First-principles data

We ran vdW-DF3-opt2 on tetragonal TlHF2 (I4/mcm) (remark: doubtful: it includes the strain energy of another functional's geometry) and found that its E_form is -1.8 eV atom⁻¹.
We ran LDA on substitutional aluminum on the cobalt site in trigonal scandium cobalt zinc germanide ScCo2ZnGe2 (P-3m1) (1-in-12 replacement) (remark: doubtful: it includes the strain energy of another functional's geometry) and found that its energy of substitution is 1.0 eV.
When the (010) surface of Ba2CaF6 (Immm) (11.9 Å film) is calculated with GGA-PBEsol, the theoretical Eg^dir is 3.972 eV.
We ran BEEF-vdW on a neutral Na vacancy in NaSrAs (F-43m) (24-atom cell) and found that its total magnetic moment per cell is 1 Bohr magnetons and its maximum site-projected spin moment is 0.084 Bohr magnetons.
When tetragonal vanadium telluride V3Te2 (I4/mmm) is calculated with vdW-DF-cx, the mean density of states in a window of roughly ±0.4 eV centred on EF is 0.722 states/eV per atom.
When orthorhombic Zn2PN3 (Cmc2_1) is calculated with GW (G0W0@r²SCAN), the theoretical largest spacing between adjacent energy levels near the Fermi level is 4.321 eV and the theoretical highest occupied to lowest unoccupied eigenvalue gap is 4.321 eV. In the lab, Zn2PN3 (Cmc21) shows a band gap of 4.2 eV (powder, N K-edge X-ray emission and absorption spectroscopy).
When trigonal lead tin sulfide PbSnS2 (P-3m1) is calculated with HSE06, the theoretical Eg^dir is 0.181 eV.
When a (10-10) thin film of Sr2Pt3Zn6 intermetallic (thickness ≈ 13 Å, indices referred to the ordered cell) is calculated with r²SCAN, the mean density of states in a window of roughly ±0.2 eV centred on EF is 0.383 states/eV per atom.
When tetragonal ZrRuRh2 intermetallic (P4/mmm) is calculated with r²SCAN, the mean density of states in a window of roughly ±0.4 eV centred on EF is 0.937 states/eV per atom.
We ran GGA-PBEsol on cubic TiNbMnRu intermetallic (F-43m) and found that its E_form is -0.4 eV atom⁻¹.
When a neutral Tl vacancy in Tl2CdGeSe4 (I-42m) (32-atom cell, from the pure elements) is calculated with GGA-PBEsol, the E_form is 1.1 eV.
When Sb substituting for S (next to 2 Ba, 3 K and 1 Th) in K2BaThS4 (P2/m) (1 in 16) is calculated with PET-OMat-S (machine-learned potential), the energy of substitution is 3.6 eV.
We ran MS1 on substitutional tantalum on the hafnium site (site 2 of 2) in hexagonal Hf4ZnGeC2 (P-6m2) (1-in-16 replacement) (remark: doubtful: it includes the strain energy of another functional's geometry) and found that its energy of substitution is 0.3 eV.
We ran r²SCAN+rVV10 on monoclinic CdSnAt4 (P2_1/m) and found that its bulk modulus is 17 GPa.
We ran PBEsol+DMFT on orthorhombic magnesium cobalt fluoride MgCoF4 (Cmmm) (+1% biaxial strain in the (001) plane, {001} in the parent tetragonal cell) and found that its maximum dynamically screened moment of a d shell in the paramagnetic state is 2.939 Bohr magnetons and its maximum instantaneous local moment of a d shell is 2.949 Bohr magnetons.
We ran r²SCAN on Y substituting for In in L12 Pt3In (Pm-3m) (1 in 8) and found that its a-axis lattice constant is 4.030 Å, its ⟨d⟩ from the doped site to its 12 NNs is 2.878 Å and its relative change in mean atomic volume is 0.792 %.
We ran r²SCAN on the (10-10) surface of trigonal PdNi5 intermetallic (P-3m1) (8.8 Å thick) and found that its electron work function is 4.6 eV.
When orthorhombic ordered In0.75Al0.25P0.25As0.75 (Pmm2) is calculated with GGA-PBEsol, the mean atomic volume is 26 Å3/atom.
We ran HSE06 on triclinic tin mercury sulfide SnHgS2 (P-1) (remark: doubtful: it includes the strain energy of another functional's geometry) and found that its E_form is -0.2 eV atom⁻¹.
We ran r²SCAN on substitutional platinum on the copper site (site 3 of 4) in monoclinic ordered Mg0.75Zn0.25Cu2 (Cm) (1-in-24 replacement) and found that its energy of substitution is -1.2 eV.
When a neutral Ni vacancy in NiCu2 (P-3m1) (27-atom cell) is calculated with GGA-PBEsol (remark: doubtful), the total magnetic moment per cell is 0.787 Bohr magnetons.
We ran r²SCAN on rhombohedral scandium iridium silicide Sc4Ir2Si (R-3m) and found that its mean atomic volume is 19 Å3/atom.
We ran optPBE-vdW on orthorhombic barium calcium zinc phosphide BaCaZnP2 (100) (Cmc2_1) (4.2 Å thick) and found that its conduction band minimum below the vacuum level is 2.1 eV.
When a neutral vacancy on the silver sublattice (site 4 of 5) in hexagonal PtAg15 intermetallic (P-6m2) (Pt-rich environment, 32 atoms per supercell) is calculated with HSE06 (remark: doubtful: it includes the strain energy of another functional's geometry), the E_form is 0.5 eV.